Calculated properties

Q: What does MACE-MPA-0 (machine-learned potential) give for Zr5WC3 (P3m1)?
A: The ΔHf is -0.5 eV per atom.

Task: estimate the PBEsol result for SnO2 (P6_322).
Answer: ΔHf -1.3 eV per atom
Experiment gives SnO2 (tetragonal, P42/mnm) a formation enthalpy of -577.63 kJ/mol (298 K).

Q: What does PBEsol give for CuLaSi (P6_3/mmc) (-3% uniaxial strain along [11-20]) (remark: without LO-TO splitting)?
A: The highest-frequency Γ mode without LO–TO splitting is 311 cm-1.

Q: What does r2SCAN give for BiRb3F6 (R3) (remark: doubtful)?
A: The hole eff. mass (directional harmonic avg.) is 4.442 m_e.

Q: What does SevenNet-l3i5 (machine-learned potential) give for Ag2KCl3 (Immm) (remark: without LO-TO splitting)?
A: The highest-frequency Γ mode without LO–TO splitting is 220 cm-1.

Q: What does rev-vdW-DF2 give for AgPdO2 (Pmmm) (+1% biaxial strain in the (001) plane)?
A: The V/N is 14 Å^3/atom.

Q: What does PBEsol give for TlCs3F4 (R3m) (+2% biaxial strain in the (0001) plane)?
A: The frequency of the lowest Γ-point optical mode (negative values denote imaginary frequencies) is 35.28 cm-1.

Q: What does PBEsol give for ordered In1.5Ga0.5NAs (P3m1)?
A: The frequency of the lowest Γ-point optical mode (negative values denote imaginary frequencies) is 35.66 cm-1.

Task: estimate the r²SCAN+rVV10 result for CsIn4I5 (I4/m).
Answer: ΔHf -0.9 eV per atom

Task: estimate the LAK result for AlMnW (I4mm).
Answer: V/N 14 Å^3/atom

Q: What does optPBE-vdW give for InGa4PBi4 (R3m)?
A: The V/N is 33 Å^3/atom.

Task: estimate the OFR2 result for VScO3 (R3c).
Answer: density of states within about 0.4 eV of the Fermi energy 0.374 states/eV per atom, spin polarization P close to the Fermi level 99.81 % and maximum site-projected spin moment 1.792 μ_B

Q: What does PET-OMat-S (machine-learned potential) give for MnP-type PdSi (-3.6% uniaxial strain along [001])?
A: The V/N is 15 Å^3/atom.
When unstrained PdSi (Pnma) is measured, the volume is 14.65 Å³/atom (diffraction).

Q: What does r2SCAN give for CdCa4Ba (P4/mmm)?
A: The frequency of the lowest Γ-point optical mode (negative values denote imaginary frequencies) is 36.96 cm-1.

Q: What does HSE06 give for Sn2La4Ca2PN (I4/mmm)?
A: The ΔHf is -1.0 eV per atom.

Task: estimate the MACE-MPA-0 (machine-learned potential) result for IrCrTa2 (P4/mmm) (at 16 GPa) (remark: without LO-TO splitting).
Answer: highest-frequency Γ mode without LO–TO splitting 222 cm-1

Q: What does PET-MAD-S 1.6 (machine-learned potential) give for Ti4Ta4CrMo (P-1) (-1.2% biaxial strain in the (001) plane)?
A: The frequency of the lowest Γ-point optical mode (negative values denote imaginary frequencies) is 83.60 cm-1.

Task: estimate the HSE06+D3 result for alpha-CF4 (C2/c).
Answer: theoretical energy gap 11.8 eV

Q: What does PBEsol give for Li2ThGeSe4 (P2/m)?
A: The S-wave velocity of the polycrystalline material is 2.020 km/s and the Debye temperature from elastic constants is 236.4 K.

Task: estimate the r2SCAN result for K2CsAsO4 (I-42m) (at 5 GPa).
Answer: theoretical direct gap Eg,dir 4.731 eV

Q: What does r2SCAN give for Rb2AsOF5 (I4mm)?
A: The ε(0) is 5.

Task: estimate the r²SCAN+D3(BJ) result for GaAl4As5 (R3m).
Answer: V/N 23 Å^3/atom

Q: What does HLE16 give for ordered Al0.8Ga0.2N (Immm) (-3.6% biaxial strain in the (001) plane, other dimensions held)?
A: The theoretical direct gap Eg,dir is 3.914 eV.

Task: estimate the PBEsol result for Ag2HgGeSe2Te2 (Fmm2) (-1.5% uniaxial strain along [100]).
Answer: V/N 28 Å^3/atom

Q: What does r2SCAN give for ordered Cs0.5K0.5CdAs0.25P0.75 (Cm) (at 1 GPa)?
A: The frequency of the lowest Γ-point optical mode (negative values denote imaginary frequencies) is 44.24 cm-1.

Q: What does LDA give for GaKO2 (P6_3/mmc) (remark: doubtful)?
A: The hole eff. mass (directional harmonic avg.) is 1.516 m_e.

Q: What does SevenNet-l3i5 (machine-learned potential) give for YGeBi (Cmcm)?
A: The V/N is 26 Å^3/atom.

Task: estimate the PET-OMat-S (machine-learned potential) result for Pd2AgSn (P4/mmm).
Answer: ΔHf -0.3 eV per atom

Q: What does PBEsol give for TiSiO4 (P2/c) (remark: without LO-TO splitting)?
A: The highest-frequency Γ mode without LO–TO splitting is 841 cm-1.

Task: estimate the HSE06 result for SrPtAl2 (R3m) (remark: doubtful: it includes the strain energy of another functional's geometry).
Answer: ΔHf -0.8 eV per atom

Task: estimate the HSE06 result for TaMoRu3Pt3 (P-6m2).
Answer: theoretical energy gap 0.0 eV

Task: estimate the r2SCAN result for Ta5Rh (Cmmm).
Answer: resistivity ρ at 300 K 18 micro-ohm cm